Within PBE, the (112̄0) face of MgScGaO₄ (R3m, rhombohedral) (8.2 Å thick layer) (remark: doubtful: it includes the strain energy of another functional's geometry) is found to have a specific surface energy of 1.1 J m-2.
Within LDA, a neutral O vacancy (site 1 of 2) in In3AlO6 (R3) (40-atom cell, from the pure elements) (remark: doubtful: it includes the strain energy of another functional's geometry) is found to have a defect formation enthalpy ΔHf of 4.3 eV.
The (11-20) surface of In3As2Sb (P3m1) (4.4 Å film) was studied in PBE+D3 (remark: doubtful: it includes the strain energy of another functional's geometry), where its specific surface energy equals 0.5 J m-2.
When Cs2SnCl6 (Fm-3m) is measured, the optical gap is 4.89 eV (powder, diffuse reflectance). vacancy-ordered double perovskite Cs₂SnCl₆ was studied in PBEsol, where its calculated band gap equals 2.5 eV.
Within PBEsol, a sheet of SnCuO2 (P4mm) (1 layer) (remark: doubtful) is found to have a total density of states (TDOS) at EF of 0.246 states/eV per atom.
Within SCAN, a neutral vacant Mg site (site 2 of 2) in Mg₂CdZnO₄ (Pm, monoclinic) (biaxially strained by +0.8% in the (001) plane (ordered-cell indices), supercell of 32 atoms) is found to have a total magnetization of the cell of 2 μ_B and a highest spin moment of any atom of 0.377 μ_B.
Within r2SCAN, a neutral Te interstitial in BaZrTe6 (Amm2) (32-atom cell, from the pure elements) (remark: doubtful: it includes the strain energy of another functional's geometry) is found to have a defect formation enthalpy ΔHf of 2.0 eV.
The (110) surface of B2 CoAl (Pm-3m) (6.0 Å film) was studied in PBE, where its mean NN distance equals 2.441 Å, its vertical distance between the film's topmost and bottommost nuclei equals 4.181 Å and its closest atom–atom distance equals 2.410 Å.
The (010) face of ZnSiPAs (Cc, monoclinic) (7.7 Å thick layer) was studied in PBEsol, where its specific surface energy equals 0.9 J m-2.
Within PET-OMat-S+D3(BJ) (machine-learned potential), a sheet of Cu2WS2Se2 (P2) (2 layers) is found to have an energy of cleavage of 0.5 J m-2.
Within PBEsol, a neutral Rh vacancy in IrRh4Al5 (P4/m) (30-atom cell) is found to have an average outward displacement of the defect's nearest neighbors of -0.105 Å and a maximum displacement of a host atom from its unrelaxed position of 0.111 Å.
A neutral vacant O site (4-fold site) in KLiTa₂O₆ (R3, rhombohedral) (30-atom supercell, referenced to the pure elements) was studied in PBEsol, where its defect formation enthalpy ΔHf equals 6.1 eV.
Within PET-MAD-S 1.6 (machine-learned potential), PbSn₄ (I4̄m2, tetragonal) is found to have a ΔEf of 0.1 eV per atom.
Within PBEsol, Sb replacing Nb in NbMoCN (P3m1, trigonal) (substituted fraction x = 1/9) is found to have a density of states N(E) averaged over approximately EF ± 0.4 eV of 0.344 states/eV per atom.
Within PBEsol, Ti replacing In (next to 2 As and 2 Sb) in In₂Al₂AsSb₃ (Pmm2, orthorhombic) (substituted fraction x = 1/8) is found to have an energy of substitution of 0.7 eV.
Within optB88-vdW, the (010) face of HfPtSi₂ (Pmc2₁, orthorhombic) (13.6 Å thick layer) (remark: doubtful: it includes the strain energy of another functional's geometry) is found to have a specific surface energy of 2.6 J m-2.
Mg₃ZnF₈ (Immm, orthorhombic) was studied in PET-MAD-S 1.6+D3(BJ) (machine-learned potential), where its polycrystalline shear modulus in the Voigt-Reuss-Hill approximation equals 57.00 GPa, its isotropic Young's modulus in the Voigt–Reuss–Hill (VRH) scheme equals 145.6 GPa, its highest zone-center phonon frequency of the computed cell equals 533.4 cm⁻¹ and its ΔH_mix relative to ZnF₂ (P42/mnm) and MgF₂ (P42/mnm) equals 2.726 meV/atom.
Within PET-OMAD-S (machine-learned potential), the (001) face of rock-salt PbSe (Fm3̄m, cubic) (15.4 Å thick layer) is found to have a specific surface energy of 0.2 J m-2.
Within PBEsol, the (110) face of TiCu (P4/mmm, tetragonal) (3.7 Å thick layer) is found to have a density of states N(E) averaged over approximately EF ± 0.2 eV of 1.492 states/eV per atom.
The (100) surface of Ca4AsSbO (I4mm) (4.6 Å film) was studied in PBEsol, where its specific surface energy equals 0.7 J m-2.
Within PBE, KBiO₃ (R3̄, rhombohedral) is found to have a density of 5.456 g cm⁻³, a mean NN distance of 2.254 Å, a length of lattice vector a of 5.799 Å, a lattice constant c of 18.57 Å and a Bi–neighbour distance averaged over the 6 closest atoms of 2.166 Å.
The (11-20) surface of Sn2GeSeTe2 (P3m1) (6.4 Å film) was studied in PBEsol, where its electron affinity equals 4.2 eV.
BaAl₄ (I4/mmm, tetragonal) was studied in PBE, where its density of states N(E) averaged over approximately EF ± 0.4 eV equals 0.282 states/eV per atom.
Within HSE03, a neutral vacant Te site in Mo₂S₃Te (P3m1, trigonal) (24-atom supercell) is found to have a calculated widest DOS gap near the Fermi level EF of 0.485 eV and a calculated gap between the highest occupied and lowest unoccupied levels of 0.485 eV.